{"compound": "AgIn2SbTe2", "space_group": "I-4m2", "method": "HSE", "computed least direct gap [eV]": 0.50}
{"compound": "K3Au3Sb2", "space_group": "R-3m", "method": "rev-vdW-DF2", "volume [Å³/atom]": 29.9, "experimental value": "volume = 29.83 Å³/atom (diffraction)"}
{"compound": "Ag2CdGeSe4", "space_group": "Pna21", "method": "HSE", "magnetic moment [μB/atom]": 0.00}
{"compound": "ScS2", "space_group": "Immm", "method": "r²SCAN", "computed band gap [eV]": 0.85}
{"compound": "PuSbTe", "space_group": "P4/nmm", "method": "r²SCAN", "magnetic moment [μB/atom]": 0.00}
{"compound": "Y5N4", "space_group": "P-3m1", "system": "(01-14) slab", "method": "DFT-LDA", "work function [eV]": 2.64}
{"compound": "GdZnSi", "space_group": "P-6m2", "method": "phonons alone in PBEsol, with the spins held in order, at 300 K", "phonon-limited mean free path of electrons at 300 K [nm]": 6.2, "phonon-limited resistivity at 300 K [μΩ cm]": 31.76}
{"compound": "BaAg2SnSe4", "space_group": "Ama2", "method": "HSE", "computed band gap [eV]": 1.55, "experimental value": "BaAg2SnSe4 (I222): band gap = 1.42 eV (298 K, diffuse reflectance)"}
{"compound": "Zr4Ir2N", "space_group": "Fd-3m", "method": "r²SCAN", "volume [Å³/atom]": 17.1}
{"compound": "VReO4", "space_group": "C2/m", "method": "r²SCAN", "formation energy [eV/atom]": -2.16}
{"compound": "Li6Si2O7", "space_group": "P-421m", "method": "r2SCAN+rVV10", "magnetic moment [μB/atom]": 0.00}
{"compound": "hexagonal Pd2Si", "method": "r²SCAN", "volume [Å³/atom]": 14.1, "experimental value": "volume = 13.94 Å³/atom (diffraction)"}
{"compound": "6H-perovskite NaBa3Ru2O9", "method": "r²SCAN", "computed band gap [eV]": 0.00}
{"compound": "Cr5S8", "space_group": "C2/m", "system": "compare: elements", "method": "DFT-LDA", "computed band gap in LDA [eV]": 0.00}
{"compound": "Al2SiTe", "space_group": "I-42d", "method": "AMSET without the carriers' screening of phonons (r2SCAN's bands fitted to HSE06's, with spin-orbit coupling)", "mobility of holes at 600 K by AMSET [cm²/(V s)]": 57, "peak power factor with holes at 600 K by AMSET [μW/(cm K²)]": 32.8, "Seebeck coefficient with 10¹⁹ holes per cm³ at 600 K by AMSET [μV/K]": 394, "peak figure of merit with holes at 600 K for an assumed lattice": 0.89, "mobility of holes at 600 K by AMSET along the second-best axis [cm²/(V s)]": 61, "rate at which polar phonons scatter holes in the pure crystal at 600 K [per ps]": 47.5}
{"compound": "Y4Cu2Cd3", "space_group": "P2/m", "method": "r²SCAN", "density [g/cm³]": 6.48, "energy above competing phases [meV/atom]": 31, "cohesive energy [eV/atom]": 3.38, "states at Fermi level [per eV per atom]": 0.72}